Computed values

r²SCAN gives Ca2SiO4 (space group Pbcm) a bulk modulus of 109 GPa. Experimentally, Ca2SiO4 (P21/c) has a bulk modulus of 103 GPa (powder).
r²SCAN gives MoSc2N4 (space group P63/mmc, No. 194) a density of 5.38 g/cm³, an energy above competing phases of 333 meV/atom, a cohesive energy of 5.80 eV/atom and a states at Fermi level of 0.24 per eV per atom.